Calculated properties

HfTiN2 (space group P4/nmm) was studied in PET-MAD-S 1.6 (machine-learned potential), where its atomic volume equals 10.7 Å³ per atom.
Sn4PtTe10 (space group P-3m1) (external pressure of 8 GPa) was studied in rev-vdW-DF2, where its atomic volume equals 26.5 Å³ per atom.
Experimentally, Si3N4 (P63/m) has a volume of 10.42 Å³/atom (diffraction). Within SevenNet-l3i5 (machine-learned potential), β-Si3N4 (P63 before optimization) is found to have an atomic volume of 10.6 Å³ per atom.
ZrMoO4F2 (space group Pmmm) was studied in PET-OMAD-S (machine-learned potential), where its atomic volume equals 15.7 Å³ per atom.
Experiment gives unstrained Mo (Im-3m) a volume of 15.57 Å³/atom (diffraction). body-centered cubic Mo (biaxially strained by +0.8% in the (001) plane) was studied in rSCAN, where its atomic volume equals 15.8 Å³ per atom.
Within PET-OMAD-S+D3(BJ) (machine-learned potential), Rb5PI2 (space group P4/mmm) (external pressure of 1 GPa) is found to have an atomic volume of 45.6 Å³ per atom.
Experiment gives HfO2 (P21/c) a volume of 11.53 Å³/atom (diffraction). Within CHGNet 0.3.0 (machine-learned potential), HfO2 (space group Pca21) is found to have an atomic volume of 11.3 Å³ per atom.
Within rev-vdW-DF2, In3Na5O4 (space group Cm) is found to have an atomic volume of 21.6 Å³ per atom.
CuGaOTe (space group P3m1) was studied in PBE+U, where its atomic volume equals 19.1 Å³ per atom.
Within GGA-PBE, TiTa2NbRu4 (space group Cmmm) (external pressure of 4 GPa) is found to have an atomic volume of 15.4 Å³ per atom.
Within GGA-PBEsol, PdNiSi2 (space group P4mm) is found to have an atomic volume of 12.7 Å³ per atom.
La2V2O9 (space group C2/m) (external pressure of 2.5 GPa) was studied in GGA-PBE, where its atomic volume equals 13.4 Å³ per atom.